Ag1 K1 O2 [C2/c]; PET-OMat-S (machine-learned potential); mean atomic volume: 20.8 Å^3/atom
Co3 Fe1 Ga4 [P4/mmm]; DFT (PBEsol); mean atomic volume: 11.5 Å^3/atom
Ga2 Ir2 Mg1 Y1 [P-3m1]; r²SCAN+D3(BJ)-ATM+SOC; mean atomic volume: 17.4 Å^3/atom
Mg3 Ni4 Pd2 Sb3 [Imm2]; optB86b-vdW; mean atomic volume: 15.5 Å^3/atom
Br6 Rb2 Zr1 [Fm-3m]; PET-OMat-S (machine-learned potential); mean atomic volume: 37.1 Å^3/atom
Rh1 Ti2 [I4/mmm], +1% biaxial strain in the (100) plane; SCAN+rVV10; mean atomic volume: 15.2 Å^3/atom
Cu1 Hf1 Pd1 Sn1 [F-43m]; TM; mean atomic volume: 16.7 Å^3/atom
Br4 I2 K2 Te1 [I4/m], -1.5% biaxial strain in the (001) plane; DFT (PBEsol); mean atomic volume: 35.0 Å^3/atom
Al1 In1 O3 [R3m]; DFT-LDA; mean atomic volume: 10.6 Å^3/atom
Al1 Mo2 Rh1 [Pmmm]; GAM; mean atomic volume: 14.9 Å^3/atom
CaIrSn [P4/nmm], at 4.5 GPa; AM05; mean atomic volume: 21.4 Å^3/atom
PdSb2 [Pnnm]; vdW-DF2; mean atomic volume: 27.4 Å^3/atom; vs measured: PdSb2 (Pa-3): volume 22.45 Å³/atom (diffraction)